Within DFT-PBEsol, the (150) surface of Ti3Nb2Fe3Ru2Sb5 (space group Imm2) is found to have a specific surface energy of 1.82 J m-2.

Fe3(PO4)(OH)6·3H2O (space group R3m) was studied in r2SCAN+U+rVV10, where its stabilization energy of the most stable spin configuration found, collinear or not, relative to the trial's own configuration equals 12.7 meV per magnetic atom, its stabilisation energy of non-collinear magnetic order at fixed crystal structure equals 12.8 meV per magnetic atom, its angle between moments on the nearest non-collinearly aligned neighbours equals 120 degrees, its energy gain of noncollinear order over the lowest collinear state equals 11.9 meV per magnetic atom, its noncoplanar stabilization energy relative to the most stable coplanar or collinear spin configuration equals 0.0 meV per magnetic atom and its stabilisation of the most favourable collinear or non-collinear magnetic structure with respect to FM equals 101 meV per magnetic atom.

Within r2SCAN+DMFT at 600 K with U = 3 eV and J = 0.4 eV, paramagnetic, Ta2TcO7 (space group I-4m2) (u: 3.0, j: 0.4, double counting: following, bands: r2scan, kelvin: 600) is found to have an energy gap from paramagnetic DMFT of 0.0 eV, a largest long-time local moment (z component, paramagnetic DMFT) of 2.32 Bohr magnetons and a largest single-axis instantaneous local moment from dynamical mean-field theory of 2.62 Bohr magnetons.

Ti2In (space group P6_3/mmc) was studied in DFT-PBEsol, where its E_form equals -0.15 eV/atom.

In the lab, MnSiO3 (P-1) shows a volume of 11.60 Å³/atom (diffraction). Within r2SCAN+U, MnSiO3 (manganese metasilicate) (space group C2/c) is found to have a volume per atom of 11.6 Å³/atom.

Sc4Ni2In3Si (space group P2/m) was studied in DFT-r2SCAN, where its mass per unit volume equals 5.85 g/cc, its decomposition energy (negative if stable) equals 74 meV atom⁻¹, its E_coh equals 4.32 eV/atom and its N(EF) equals 0.53 per eV per atom.

Within DFT-r2SCAN, MnFeHfN3 (space group Pnma) is found to have a largest site-resolved magnetic moment of 2.98 Bohr magnetons, a magnetisation μ0M of 0.01 T and an absolute value of the spin polarization at EF of 57 %.

Within r2SCAN+rVV10, In20As9N11 (space group P2_1) (no spin) is found to have a mass per unit volume of 6.11 g/cc, an E_coh of 3.51 eV/atom and a N(EF) of 0.004 per eV per atom.

In experiments on Co2FeGa (Fm-3m), the saturation moment per atom is 1.292 μB. Co2FeGa (space group Cmcm) was studied in revTPSS, where its net magnetization equals 1.25 Bohr magnetons per atom.

Within DFT-r2SCAN, Be13Si2P6 (space group I-43m) is found to have a volume per atom of 12.9 Å³/atom.

K2Ge2Te3 (space group P213) was studied in r2SCAN+rVV10, where its E_form equals -0.56 eV/atom.

Ag3InGeO5 (space group Cmcm) was studied in DFT-r2SCAN, where its net magnetization equals 0.00 Bohr magnetons per atom.

Ta2WO7 (space group P2_1/c) was studied in r2SCAN+rVV10, where its mass per unit volume equals 9.39 g/cc, its decomposition energy (negative if stable) equals 10 meV atom⁻¹, its E_coh equals 7.33 eV/atom and its N(EF) equals 0.06 per eV per atom.

Within r2SCAN+rVV10, CaHg2O3 (space group C2/c) is found to have a volume per atom of 15.6 Å³/atom.

When Ga2O3 (κ, Pna21) is measured, the band gap is 4.9 eV. Within DFT-r2SCAN, κ-gallium(III) oxide (space group Pna2_1) (no spin) is found to have a calculated band gap of 3.16 eV.

Ni6MnFe2Si3O16 (space group R3m) was studied in DFT-r2SCAN, where its shear modulus G equals 89 GPa and its elastic modulus equals 234 GPa.

Within DFT-r2SCAN, YMnNi2As2 (space group P-3m1) is found to have a decomposition energy (negative if stable) of 44 meV atom⁻¹ and a N(EF) of 0.47 per eV per atom.

Within r2SCAN+U, the (111) surface of Pr2NiO4 (space group P42/ncm) is found to have a specific surface energy of 1.17 J m-2.

La2MnRuP2O2 (space group P-4m2) was studied in DFT-r2SCAN, where its bulk modulus K equals 101 GPa.

Fe6NiRh4Ga (space group Pmmm) was studied in DFT-r2SCAN, where its bulk modulus K equals 202 GPa.

Within DFT-r2SCAN, TaGa2Ge2 (space group I4/mmm) is found to have an E_form of 0.09 eV/atom.

Within DFT-r2SCAN, ReCN (space group P-6m2) is found to have a volume per atom of 9.4 Å³/atom.

LaZrF7 (space group C2/m) was studied in r2SCAN+rVV10, where its net magnetization equals 0.00 Bohr magnetons per atom.

ScNi4Si3 (space group Amm2) was studied in DFT-r2SCAN, where its mass per unit volume equals 6.07 g/cc, its decomposition energy (negative if stable) equals 45 meV atom⁻¹, its E_coh equals 5.25 eV/atom and its N(EF) equals 0.51 per eV per atom.